[PET-OMAD-S (machine-learned potential)] magnesium platinum silicide MgPtSi in P4/nmm, no. 129 (remark: doubtful: the cell is unstable against strain in DFT): C11 = 134.4 GPa, C12 = 27.68 GPa, C13 = 84.85 GPa, C33 = 167.7 GPa, C44 = 29.15 GPa
[r2SCAN] intermetallic LaPt2Mg2 in P4/mmm, no. 123: electron-phonon resistivity at 300 K = 17.5 uOhm cm
[PBEsol] intermetallic CaPtAuIn in R3m, no. 160, with the lattice vectors of SrPtAuIn: product of resistivity and electron mean free path in the ab plane = 9.999 10⁻¹⁶ Ω m², ρ × λ parallel to the c axis = 27.47 10⁻¹⁶ Ω m²
[PBEsol] Ga2InBN4 in Pm, no. 6: volume = 10.8 Å³ per atom
[PBEsol+DMFT] V2GaC in R3m: theoretical band-gap energy = 0.00 eV
[evGW0@PBEsol] rubidium gold sulfide RbAuS in Cmcm, no. 63, with the lattice vectors of KAuS: theoretical smallest valence-to-conduction band gap at the same k-point = 3.488 eV
[MS1] CsIBr2 in R-3m: conduction-band effective mass = 1.01 m0
[r2SCAN] intermetallic NbRhIr2 in P4/mmm, no. 123, with the lattice vectors of NbRhCo2: electronic density of states near the Fermi level (within about 0.2 eV) = 0.317 states/eV per atom, mean Fermi speed = 7.716 10⁵ m/s, directionally averaged bare plasma frequency = 6.642 eV, Drude plasma frequency for light polarized in the basal plane = 6.755 eV, bare c-axis plasma frequency ω_p,c = 6.411 eV, ⟨ρλ⟩ (orientational average) = 9.725 10⁻¹⁶ Ω m²
[vdW-DF-C09] SO2 in P21, no. 4, at 1.5 gigapascals (remark: without LO-TO splitting): ω_max(Γ) = 1166 cm-1 [experiment: SO2 (Aea2) at ambient pressure: highest zone-centre phonon = 1322 cm⁻¹ (infrared absorption)]
[vdW-DF-cx] Ga4Al2AsSb5 in P3m1: volume = 28.6 Å³ per atom
[r2SCAN] intermetallic Au2AgNiIn2 in P-4m2, no. 115: electronic density of states near the Fermi level (within about 0.2 eV) = 0.493 states/eV per atom
[HSE06] sodium beryllium phosphide NaBeP in P-6m2, no. 187 (remark: without LO-TO splitting): ω_max(Γ) = 673 cm-1